Q: What does PBEsol give for RuO2 in Pa-3 (at 3 GPa)?
A: The average volume per atom is 9.2 A^3/atom.
In experiments on RuO2 (P42/mnm) at ambient pressure, the volume is 10.46 Å³/atom (diffraction).

Q: What does PBEsol+D3(BJ) give for ordered In0.5Ga0.5P in P3m1 (+1% uniaxial strain along [0001])?
A: The average volume per atom is 22.4 A^3/atom.

Q: What does WC give for B2 RuAl in Pm-3m?
A: The average volume per atom is 13.2 A^3/atom.
Experiment gives RuAl (Pm-3m) a volume of 13.39 Å³/atom (diffraction).

Task: estimate the PBE result for TiNbSr2O6 in P4/mmm (-1.6% uniaxial strain along [001]).
Answer: average volume per atom 12.7 A^3/atom